At the DD-r2SCANH level, GaCd2AgTe4 (space group #121) ((001) plane strained biaxially by +1%) shows a calculated direct band gap of 1.492 eV.
According to HSE06, Zr2La2O7 pyrochlore has a calculated direct band gap of 5.663 eV.
In the lab, unstrained CdGeP2 (I-42d) shows a band gap of 1.72 eV. According to HSE06, chalcopyrite CdGeP2 (space group I-42d) (-1% biaxial strain in the (110) plane) has a calculated direct band gap of 1.751 eV, an energy difference ΔE with respect to the unstrained lattice of 2.070 meV per atom and an average of the two in-plane principal stresses (tension taken as positive) of -1.484 GPa.
At the HSE12s level, In2GaAlN4 (space group P-42m) shows a calculated direct band gap of 2.026 eV.
According to LDA, PbAt2 (space group #186) (uniaxial strain ∥ [11-20]: +2.4%) has a calculated direct band gap of 1.260 eV.
According to ωB97X, Tl2Y2SSe3 (space group #156) has a calculated direct band gap of 7.104 eV.
At the TPSSh level, Ga2AlP2Sb (space group #8) shows a calculated direct band gap of 1.450 eV.
According to HSE06, BaZnO2 (space group P3121) (-2.4% uniaxial strain along [0001]) has a calculated direct band gap of 4.056 eV.